Simulation summary

| formula | space group | case | theory | remark | result | measured |
|---|---|---|---|---|---|---|
| tin(II) oxide | Cmc2_1, No. 36 | at 1.5 GPa | PBE+D3(BJ) | - | volume 16.7 Å³ per atom | SnO (Cmc21) at ambient pressure: volume 19.88 Å³/atom (diffraction) |
| LuAgSeTe | R3m | - | PBE+D3(BJ) | - | E_f -0.96 eV per atom | - |
| TiWO5 | I4mm | - | PBE | - | volume 17.8 Å³ per atom | - |
| ZrSi5C6 | P3m1 | - | GFN1-xTB (tight binding) | - | electron effective mass m* 2.39 m_0 | - |
| WMo3N4 | P2/m | - | r2SCAN | - | crystal density 10.97 g/cc; ⟨d_NN⟩ 2.166 Å | - |
| germanium oxide | I4/mmm, No. 139 | - | r2SCAN | - | crystal density 2.720 g/cc; ⟨d_NN⟩ 1.719 Å; a 9.549 Å; cell parameter along the c axis 5.605 Å; average distance from the Ge site to its 4 nearest neighbors 1.722 Å | GeO2 (phase not stated): density 4.228 g/cm³ (298 K) |
| WO3 | Pm-3m | +0.8% uniaxial strain along [001] | PBE0@PBE | - | calculated energy band gap 2.80 eV | WO3 (P21/c): band gap 2.7 eV (n-type) |
| ZnCuLi6 | P-6m2, No. 187 | - | PET-OMAD-S (machine-learned potential) | - | C44 9.25 GPa; Poisson's ratio (Hill) 0.302; speed of sound (longitudinal, polycrystalline) 4.120 km s⁻¹; polycrystalline transverse sound velocity 2.192 km s⁻¹; Debye temperature derived from elastic moduli 292.1 K | - |
| delafossite CuScO2 | R-3m, No. 166 | - | MACE-MPA-0 (machine-learned potential) | - | E_f -2.51 eV per atom | - |
| wurtzite lithium chloride | - | -2.4% biaxial strain in the (0001) plane, other dimensions held | PW91 | - | calculated energy band gap 6.29 eV | unstrained LiCl (NaCl structure, Fm-3m): band gap 9.3 eV |
| yttrium monoaluminate | R32, No. 155 | - | PBE | doubtful: it includes the strain energy of another functional's geometry | E_f -3.09 eV per atom | YAlO3 (perovskite, Pnma): formation enthalpy -1813.4 kJ/mol (298 K) |
| Al2Ga2SbAs3 | P-4m2, No. 115 | - | rev-vdW-DF2 | - | electron effective mass m* 0.04 m_0 | - |
| orthorhombic iron disulphide | - | -0.8% uniaxial strain along [001] | PET-MAD-S 1.6+D3(BJ) (machine-learned potential) | - | energy difference ΔE with respect to the unstrained lattice 0.756 meV per atom; longitudinal stress in uniaxial tension (+) or compression (−) -2.318 GPa | - |
| Ni3PdGe2Si2 | Pm, No. 6 | - | PBEsol | - | mean density of states in a window of roughly ±0.2 eV centred on E_F 0.275 states/eV per atom | - |
| NiO8Cl2 | - | two-dimensional structure, +0.5% biaxial strain in its plane | PBEsol | - | ⟨d_NN⟩ 1.511 Å; thickness d from the bottommost to the topmost atom 6.308 Å; min. Ni–1NN distance 2.031 Å; first-shell Ni bond distance (max.) 2.031 Å | - |
| Sn2SSe | R-3m, No. 166 | - | LDA | - | volume 24.3 Å³ per atom | - |
| In5GaP6 | P3m1 | - | PET-OMat-S+D3(BJ) (machine-learned potential) | - | volume 24.7 Å³ per atom | - |
| VTiCN | P4/mmm | - | LDA | - | min. optical phonon freq. at Γ (imag. as negative) 266.1 cm-1 | - |
| Cu2O | Pn-3m | +2.4% biaxial strain in the (110) plane | HSE06 | - | calculated smallest valence-to-conduction band gap at the same k-point 1.821 eV | unstrained Cu2O (Pn-3m): band gap 2.17 eV (300 K, direct) |
| PbZnTi4C2 | P-6m2, No. 187 | - | PBE | - | a 3.147 Å; cell parameter along the c axis 13.83 Å; crystal density 6.836 g/cc; ⟨d_NN⟩ 2.340 Å | - |
| Sr2RuNbO6 | P4/mmm | +2% biaxial strain in the (001) plane | MACE-MPA-0 (machine-learned potential) | - | energy difference ΔE with respect to the unstrained lattice 8.792 meV per atom; average of the two in-plane principal stresses (tension taken as positive) 5.141 GPa | - |
| SnScSbS4 | I-4m2 | - | PET-MAD-S 1.6 (machine-learned potential) | - | min. optical phonon freq. at Γ (imag. as negative) -151.4 cm-1 | - |
| Gd3CSb | Pm-3m, No. 221 | - | PBE | doubtful | mean density of states in a window of roughly ±0.2 eV centred on E_F 0.879 states/eV per atom; spin polarisation in the vicinity of the Fermi level -31.76 % | - |
| B2 WMo | Pm-3m | - | PBE | - | volume 15.9 Å³ per atom | - |
| Bi2ZrCa | R-3m, No. 166 | - | PBE | - | volume 30.3 Å³ per atom | - |
| Sn3Si4Ge7 | R3m | -0.8% biaxial strain in the (0001) plane | PET-MAD-S 1.6 (machine-learned potential) | - | volume 24.2 Å³ per atom | - |
| Ru2Ni | P-3m1, No. 164 | - | PBE | - | calculated energy band gap 0.00 eV | - |
| wurtzite indium mononitride | - | - | PBE | without LO-TO splitting | highest-frequency Γ mode without LO–TO splitting 538 cm-1 | InN (F-43m): highest zone-centre phonon 457 cm⁻¹ (film, Raman scattering) |
| wurtzite beryllium telluride | P6_3mc, No. 186 | -1.5% biaxial strain in the (0001) plane | PBEsol | - | energy difference ΔE with respect to the unstrained lattice 4.698 meV per atom; average of the two in-plane principal stresses (tension taken as positive) -2.343 GPa | - |
| CrSeO4 | C2/c | - | revPBE | - | E_f -0.67 eV per atom | - |
| In2AlP3 | I-4m2 | - | HSE06@PBE | - | calculated energy band gap 2.09 eV | - |
| scandium orthotantalate | Cmc2_1, No. 36 | - | PBEsol | - | calculated energy band gap 3.37 eV | - |